Computed values

scheelite-type WEuO₄; DFT-LDA; electronic contribution to the dielectric constant: 17.3; vs experimental value: electronic permittivity 3.24 (scheelite type)
FeErO₃ orthoferrite; PBE0; electronic contribution to the dielectric constant: 4.91
scheelite-type PbWO4 in I41/a; BLYP; electronic contribution to the dielectric constant: 4.55; vs experimental value: electronic permittivity 4.3 (single crystal, in the basal plane, 293 K, infrared reflectivity oscillator fit)
rocksalt RbCl in Fm3̄m, structure relaxed with r2SCAN+D4; r2SCAN meta-GGA; electronic contribution to the dielectric constant: 2.25; vs experimental value: electronic permittivity 2.2 (low temperature)
3C-SiC in F4̄3m; PBE0; electronic contribution to the dielectric constant: 6.27; vs experimental value: electronic permittivity 6.52 (3C)
PbF2 in Fm-3m; revPBE; electronic contribution to the dielectric constant: 3.22; vs experimental value: electronic permittivity 2.9 (fluorite, approximate value)
Ba2GdNbO6 in I4/m; DFT (PBEsol); electronic contribution to the dielectric constant: 5.07
bromargyrite (AgBr), structure relaxed with r2SCAN+D4; r2SCAN meta-GGA; electronic contribution to the dielectric constant: 5.29; vs experimental value: electronic permittivity 4.62 (NaCl type)
gamma-CuI in F-43m; revPBE; electronic contribution to the dielectric constant: 6.11; vs experimental value: electronic permittivity 5.5 (zincblende)
LiMgPO4 in Pnma; DFT (PBE); electronic contribution to the dielectric constant: 2.69
scheelite GdLiF₄; DFT (PBE); electronic contribution to the dielectric constant: 2.42
green phase CuSm₂BaO₅, structure optimized with r2SCAN+U; HSE06 hybrid DFT (remark: on the structure from r²SCAN+U); electronic contribution to the dielectric constant: 4.31
CdCl2-type NiCl₂, structure relaxed with r2SCAN+D4; HSE06 hybrid DFT (remark: on the structure from r²SCAN+D4); electronic contribution to the dielectric constant: 3.56
β-Mo₂Bi₂O₉; revPBE; electronic contribution to the dielectric constant: 4.85
SrGa2S4 in Fddd; HSE06 hybrid DFT; electronic contribution to the dielectric constant: 4.66
ceria (CeO2) in Fm-3m; r2SCAN0; electronic contribution to the dielectric constant: 5.34; vs experimental value: electronic permittivity 5.31 (single crystal, transmissivity and reflectivity)
cubic Na₂WO₄ (sodium tungsten oxide) in Fd3̄m; HSE06+D3; electronic contribution to the dielectric constant: 2.69
thenardite (Na₂SO₄) in Fddd; HSEsol; electronic contribution to the dielectric constant: 2.15
paraelectric SbSI in Pnma; revPBE+D3; electronic contribution to the dielectric constant: 11.6; vs experimental value: SbSI (phase not stated): electronic permittivity 10 (along c, 295 K)
Sr2YTaO6 in P21/c; DFT (PBE); electronic contribution to the dielectric constant: 4.35
chalcopyrite GaAgTe₂, r2SCAN+rVV10 optimized structure; r2SCAN+rVV10 with independent particles and HSE06's gap; electronic contribution to the dielectric constant: 9.23; vs experimental value: electronic permittivity 11 (along c, 300 K)
orthorhombic K₂CrO₄ (potassium chromium oxide) in Pnma; revPBE+D3; electronic contribution to the dielectric constant: 2.70
hexagonal Cs₂W₃O₁₂Te in P6₃, r2SCAN+rVV10 optimized structure; r2SCAN meta-GGA; electronic contribution to the dielectric constant: 4.19
body-centered tetragonal NbO₂ in I4₁/a; PBE0; electronic contribution to the dielectric constant: 6.68; vs experimental value: electronic permittivity 7.2 (low-temperature phase (distorted rutile), in the basal plane, 298 K, IR reflectance oscillator fit)
siderite (FeCO₃); revPBE; electronic contribution to the dielectric constant: 4.71
beta-GaS in P6₃/mmc, structure relaxed with r2SCAN+D4; r2SCAN meta-GGA; electronic contribution to the dielectric constant: 5.83; vs experimental value: electronic permittivity 6.7 (hexagonal, in the basal plane)
B1 KBr; r2SCAN0; electronic contribution to the dielectric constant: 2.37; vs experimental value: electronic permittivity 2.33 (NaCl structure, square of refractive index)
rocksalt TmTe in Fm3̄m, 4f electrons not frozen in the core; PBE+U; electronic contribution to the dielectric constant: 8.14; vs experimental value: electronic permittivity 4.5
zincblende InP; PBE+D3; electronic contribution to the dielectric constant: 11.2; vs experimental value: electronic permittivity 9.61
wolframite-type WMgO₄ in P2/c; revPBE+D3; electronic contribution to the dielectric constant: 4.33
BaNd2CuO5 in P4/mbm; B3LYP; electronic contribution to the dielectric constant: 4.44
Gd-211 (CuGd₂BaO₅); revPBE+D3; electronic contribution to the dielectric constant: 6.71